First-principles data

Calculations on Sb$_\text{Ge}$ in FeSi-type RuGe (substituted fraction x = 1/16) with DFT (LDA) yield a lattice constant a of 4.819 Å, a mean distance from the doped site to its 13 nearest neighbours of 2.822 Å and a change in volume per atom of 1.485 %.
Calculations on Si$_\text{B}$ in CuBS$_2$ [I-42d, No. 122] (+0.5% biaxial strain in the (001) plane (indexed on the ordered cell), 25% Si doping) with DFT-PBEsol yield a lattice constant a of 4.963 Å, a lattice constant c of 9.457 Å, a mean distance from the doped site to its 4 nearest neighbours of 2.189 Å and a change in volume per atom of 5.026 %.
With PBE+D3(BJ), we obtain for Bi$_\text{Te}$ in trigonal tellurium [P3$_2$21, No. 154] (substituted fraction x = 1/27) (remark: doubtful: the k-mesh, or the interpolation on it, may be too coarse) a lattice constant a of 4.344 Å, a lattice constant c of 6.051 Å, a mean distance from the doped site to its 2 nearest neighbours of 3.021 Å and a change in volume per atom of 0.387 %.
When CdS (F-43m) is measured, a = 5.818 Å (β (cubic)) and the density is 4.82 g/cm³ (cubic). Calculations on cubic cadmium(II) sulfide [F-43m, No. 216] with DFT-r2SCAN yield a lattice constant a of 5.883 Å, a density of 4.712 g/cm³, a mean distance to the nearest neighbour of 2.548 Å and a mean distance from S to its 4 nearest neighbours of 2.548 Å.
Measurements on MoTe2 (P63/mmc) find a = 3.518, c = 13.974 Å (2H, literature diffraction data) and a density of 7.7 g/cm³. Calculations on 2H-molybdenum(IV) telluride [P6$_3$/mmc, No. 194] with rev-vdW-DF2 yield a lattice constant a of 3.534 Å, a lattice constant c of 14.06 Å, a density of 7.667 g/cm³, a mean distance to the nearest neighbour of 2.731 Å and a mean spacing of the layers of 7.032 Å.
Calculations on Zn$_\text{Ga}$ in Zr$_3$Nb$_2$Ga$_3$ [P6$_3$/mcm, No. 193] (substituted fraction x = 1/12) with DFT-PBEsol yield a lattice constant a of 7.941 Å, a lattice constant c of 5.361 Å, a mean distance from the doped site to its 11 nearest neighbours of 2.865 Å and a change in volume per atom of -0.234 %.
Calculations on Zn substituting for Al in B2 CoAl [Pm-3m] (25% Zn) with DFT-PBE yield a lattice constant a of 2.857 Å, a mean distance from the doped site to its 8 nearest neighbours of 2.474 Å and a change in volume per atom of 0.477 %.
When HfN (Fm-3m) is measured, a = 4.52 Å (fcc). Calculations on rock-salt HfN [Fm-3m] with DFT-PBEsol yield a lattice constant a of 4.497 Å.
As measured, Cs2PtC2 (P-3m1) has a = 5.63, c = 5.229 Å (diffraction). With DFT-PBEsol, we obtain for Cs$_2$PtC$_2$ [P-3m1, No. 164] a lattice constant a of 5.584 Å and a lattice constant c of 5.215 Å.
With DFT-PBEsol, we obtain for a slab cut parallel to the (100) plane of NbAsP (thickness t ≈ 8 Å (ordered-cell indices)) a lattice constant a of 3.319 Å, a lattice constant b of 7.569 Å, a mean distance to the nearest neighbour of 2.423 Å and a height between the outermost atoms of 6.342 Å.
With DFT-r2SCAN, we obtain for Mo$_3$Co$_3$Ge$_2$Si$_2$ [Pm, No. 6] a lattice constant a of 5.860 Å, a lattice constant b of 3.548 Å, a lattice constant c of 6.690 Å, a density of 7.952 g/cm³, a mean distance to the nearest neighbour of 2.319 Å and a β of the conventional cell of 90.08 °.
In the lab, Si3N4 (P63/m) shows a = 7.606, c = 2.909 Å (β) and a density of 3.1 g/cm³ (β, ceramic, hot-pressed). With DFT-PBEsol, we obtain for beta-Si3N4 [P63/m] a lattice constant a of 7.648 Å, a lattice constant c of 2.919 Å, a density of 3.151 g/cm³, a mean distance to the nearest neighbour of 1.741 Å and a shortest distance between two atoms of 1.738 Å.
Calculations on CoAl$_3$ [Pm-3m, No. 221] with DFT-PBEsol yield a lattice constant a of 3.768 Å, a density of 4.343 g/cm³, a mean distance to the nearest neighbour of 2.664 Å and a shortest distance between two atoms of 2.664 Å.
With DFT-PBEsol, we obtain for Ga substituting for Cd (site 6 of 6) in Cd3SSeTe [P3m1] (1 in 18) a lattice constant a of 4.341 Å, a lattice constant c of 21.23 Å, a mean distance from the doped site to its 4 nearest neighbours of 2.497 Å and a change in volume per atom of -0.274 %.
Calculations on Pb$_\text{In}$ in AuInGa [F-43m, No. 216] (substituted fraction x = 1/8) with DFT-PBEsol yield a lattice constant a of 6.360 Å, a mean distance from the doped site to its 4 nearest neighbours of 2.819 Å and a change in volume per atom of 1.156 %.
In experiments on TiAl2 (Cmmm), a = 3.959, b = 12.094 Å (diffraction, on the paper's own axes). In experiments on TiAl2 (I41/amd), the density is 3.512 g/cm³ (X-ray density). Calculations on ZrGa2-type TiAl$_2$ with DFT-PBE yield a lattice constant a of 3.933 Å, a lattice constant b of 12.15 Å, a lattice constant c of 4.006 Å, a density of 3.534 g/cm³, a mean distance to the nearest neighbour of 2.731 Å and a shortest distance between two atoms of 2.717 Å.
Calculations on C substituting for Ge (next to 1 Si and 3 Sn) in Si2GeSn [P3m1] (1 in 8) with DFT (LDA) yield a lattice constant a of 3.989 Å, a lattice constant c of 13.13 Å, a mean distance from the doped site to its 4 nearest neighbours of 2.159 Å and a change in volume per atom of -3.569 %.
Calculations on Cu4OS [P-43m] with DFT-PBEsol yield a lattice constant a of 4.541 Å, a density of 5.361 g/cm³, a mean distance to the nearest neighbour of 1.880 Å and a shortest distance between two atoms of 1.837 Å.
Calculations on Zn$_\text{In}$ (site 1 of 2) in γ-indium(II) selenide (substituted fraction x = 1/14) with PBE+D3(BJ) yield a lattice constant a of 4.026 Å, a lattice constant c of 24.41 Å, a mean distance from the doped site to its 4 nearest neighbours of 2.516 Å and a change in volume per atom of -1.985 %.
Calculations on Ge4S2SeTe [Pm] with r²SCAN+rVV10 yield a lattice constant a of 4.579 Å, a lattice constant b of 3.795 Å, a lattice constant c of 10.90 Å, a density of 4.919 g/cm³, a mean distance to the nearest neighbour of 2.500 Å and a β of the conventional cell of 90.01 °.
With DFT-PBEsol, we obtain for Ge$_2$PbC$_3$ [P3m1, No. 156] a lattice constant a of 2.977 Å and a lattice constant c of 11.11 Å.
In experiments on RbAu5 (P6/mmm), a = 5.76, c = 4.448 Å (diffraction). With DFT-r2SCAN, we obtain for RbAu$_5$ [P6/mmm, No. 191] (remark: doubtful: the k-mesh, or the interpolation on it, may be too coarse) a lattice constant a of 5.898 Å, a lattice constant c of 4.407 Å, a density of 13.39 g/cm³, a mean distance to the nearest neighbour of 2.888 Å and a mean distance from Rb to its 18 nearest neighbours of 3.589 Å.
Calculations on Rb substituting for K in KO4Br [I41/a] (1 in 4) with DFT-PBEsol yield a lattice constant a of 5.557 Å, a lattice constant c of 13.14 Å, a mean distance from the doped site to its 8 nearest neighbours of 2.903 Å and a change in volume per atom of 2.623 %.
Calculations on CsCaI$_2$Br [Pmmm, No. 47] with DFT-PBEsol yield a lattice constant a of 4.471 Å, a lattice constant b of 5.550 Å and a lattice constant c of 8.246 Å.
Calculations on In substituting for Si in zinc-blende SiGe [F-43m] (1 in 27) with DFT-PBE yield a lattice constant a of 5.631 Å, a mean distance from the doped site to its 4 nearest neighbours of 2.573 Å and a change in volume per atom of 1.077 %.
With PBE+D3(BJ), we obtain for Sn$_\text{Ga}$ (site 4 of 4) in Ga$_4$Te$_2$SeS [P3m1, No. 156] (substituted fraction x = 1/16) a lattice constant a of 3.917 Å, a lattice constant c of 16.20 Å, a mean distance from the doped site to its 4 nearest neighbours of 2.761 Å and a change in volume per atom of 1.181 %.
Calculations on Ge substituting for Ga in In3GaP2As2 [P-4m2] (1 in 4) with DFT-PBE yield a lattice constant a of 4.226 Å, a lattice constant c of 11.92 Å, a mean distance from the doped site to its 4 nearest neighbours of 2.556 Å and a change in volume per atom of 0.871 %.
With DFT-PBE, we obtain for Nb$_\text{Zr}$ (site 1 of 2) in ordered Hf$_{0.25}$Zr$_{0.75}$O$_2$ [P-4m2, No. 115] (substituted fraction x = 1/12) a lattice constant a of 3.615 Å, a lattice constant c of 10.54 Å, a mean distance from the doped site to its 4 nearest neighbours of 2.006 Å and a change in volume per atom of -0.272 %.
With DFT-PBE, we obtain for Cl$_\text{F}$ in potassium tetrafluoroaurate(III) (KAuF$_4$) [I4/mcm, No. 140] (substituted fraction x = 1/16) a lattice constant a of 6.341 Å, a lattice constant c of 11.58 Å, a mean distance from the doped site to its nearest neighbour of 2.251 Å and a change in volume per atom of 4.633 %.
Calculations on P substituting for S (next to 3 Cr and 1 Cu) in CuCr4FeS8 [F-43m] (12.5% P) with DFT-PBEsol (remark: not the ground state) yield a lattice constant a of 9.703 Å, a mean distance from the doped site to its 4 nearest neighbours of 2.292 Å and a change in volume per atom of -0.441 %.
When unstrained FeSe (tetragonal PbO-type, P4/nmm) is measured, a = 3.77 Å (300 K, powder XRD). With rev-vdW-DF2, we obtain for ferrous selenide (FeSe) [P4/nmm, No. 129] (at a (001) biaxial strain of -1.5%) (remark: doubtful) a lattice constant a of 3.588 Å and a lattice constant c of 5.549 Å.
Calculations on In$_\text{Mo}$ in a sheet of molybdenum(IV) sulfide (MoS$_2$) (substituted fraction x = 1/12) with DFT-PBEsol yield a lattice constant a of 3.186 Å, a height between the outermost atoms of 3.173 Å, a mean distance from the doped site to its 6 nearest neighbours of 2.585 Å and a change in area per atom of 2.959 %.